rock-salt cesium chloride, (001) surface, 10.3 Å film | PBE+D3 | calculated band gap: 4.92 eV [lab value: bulk CsCl (Pm-3m): band gap = 8.4 eV (approximate, exciton absorption not clearly separated, optical absorption)]
white tin (tin), (110) surface, 10.5 Å film | LDA | work function: 4.49 eV [lab value: Sn (I41/amd): work function = 4.3 eV (clean surface)]
Ge3Si4 (R3m), P atom occupying a Si lattice site (P_Si) (site 3 of 8), 4.17% P | r2SCAN (remark: doubtful) | net spin moment of the cell: 0.250 μB | largest spin moment on one atom: 0.018 μB
In2Ga2AlP5 (Imm2) | optB88-vdW | mean electron mass: 0.15 electron masses
6H-cadmium iodide (P-3m1), 2D form, 3 layers | PBE+D3(BJ) | ionization potential: 6.25 eV
Co4NiSi10 (C2/m), Pt atom occupying a Co lattice site (Pt_Co) (site 2 of 2), 25% Pt | PBEsol | density of states within about 0.4 eV of the Fermi level: 0.246 states/eV per atom
Fe3NiB2 (Fmm2) | MACE-MPA-0 (machine-learned potential) (remark: without LO-TO splitting) | top optical phonon: 496 cm⁻¹
LaYGeI2 (R3m), 2D form, 2 layers | r²SCAN+rVV10 | calculated smallest direct gap: 0.470 eV
pyrite iridium oxide | LDA | density of states within about 0.4 eV of the Fermi level: 0.621 states/eV per atom
β-BaZn2As2, (101) surface, 11.7 Å film | PBE | electron affinity: 3.71 eV
auricupride (Cu3Au), (111) surface, 11.0 Å film | r2SCAN (remark: doubtful) | density of states within about 0.2 eV of the Fermi level: 0.369 states/eV per atom
TaNb2Si6 (C222) | PET-OMat-S (machine-learned potential) | shear modulus (Hill average): 126.2 GPa | Young's modulus (Hill average): 305.4 GPa | highest zone-centre vibration of the computed cell: 390.7 cm⁻¹ | energy of mixing from TaSi2 and NbSi2 in the P6222 structure: -2.440 meV/atom
TiMoS4 (P-6m2), neutral S vacancy (next to 3 Mo), 24-atom cell | LDA | density of states within about 0.4 eV of the Fermi level: 0.330 states/eV per atom
CuZnO2 (P3m1) | MACE-MPA-0 (machine-learned potential) | volume: 12.1 Å³ per atom
NbWMoC3 (P3m1), N atom occupying a C lattice site (N_C) (next to 3 Mo and 3 Nb), 1 in 12 | PBE | density of states within about 0.4 eV of the Fermi level: 0.333 states/eV per atom
lautite (CuAsS), (100) surface, 11.3 Å film | r²SCAN+SOC | calculated smallest direct gap: 0.390 eV
tetragonal strontium titanate | r2SCAN | volume: 11.9 Å³ per atom [lab value: volume = 11.84 Å³/atom (diffraction)]
anatase hafnium oxide, (001) surface, 10.6 Å film | r2SCAN | electron affinity: 2.10 eV [lab value: HfO2 (phase not stated): electron affinity = 2.7 eV]
WSeTe, neutral W vacancy in a sheet, 36-atom cell, from the pure elements | PBE (remark: doubtful: it includes the strain energy of another functional's geometry) | defect formation energy: 4.07 eV
ScAlO3 (R3c) | PBEsol (remark: doubtful) | mean electron mass: 2.71 electron masses
BiTeI (bismuth telluroiodide) (P3m1), 2D form, 3 layers | HSE06@PBE | calculated smallest direct gap: 1.546 eV [lab value: bulk BiTeI (P-3m1): band gap = 0.38 eV]
InGaSe2 (R3m), 2D form, 2 layers | LDA (remark: doubtful) | ionization potential: 5.60 eV
CsI3 (cesium triiodide) (Pnma), (010) surface, 13.6 Å film | LDA | electron affinity: 4.15 eV
KCuH3 (I4/mcm), Y atom occupying a K lattice site (Y_K), 1 in 8 | PBE (remark: doubtful: it includes the strain energy of another functional's geometry) | substitution energy: -2.18 eV
NaLaCd4P4 (P2/m) | HSE06@PBE | calculated band gap: 1.51 eV
PbBrI (P3m1) | HSE06@PBE | calculated band gap: 3.10 eV
MgZr2O5 (Cmcm), (001) surface, 10.4 Å film | PBEsol | mean distance to the nearest neighbour: 1.962 Å | distance between the film's outermost nuclei: 9.309 Å | shortest distance between two atoms: 1.822 Å
CaF2 (calcium fluoride) (Pmc21), (010) surface, 16.7 Å film | HSE06@PBE | calculated band gap: 8.05 eV [lab value: bulk CaF2 (fluorite, Fm-3m): band gap = 12.0 eV]
Ba4As3 (I-43d), neutral interstitial O atom (O_i), 28-atom cell | PBEsol | largest shift of a host atom: 0.491 Å
AlGa3P3As (Amm2) | PBEsol0 (remark: doubtful: it includes the strain energy of another functional's geometry) | energy of mixing from Ga4P3As and Al4P3As in the Amm2 structure: -1.652 meV/atom
zinc-blende gallium phosphide, neutral P self-interstitial (P_i), 32-atom cell | PBEsol (remark: doubtful) | net spin moment of the cell: 0.001 μB | largest spin moment on one atom: 0.000 μB
rock-salt calcium selenide (Fm-3m), (110) surface, 6.3 Å film | PBEsol | ionization potential: 3.99 eV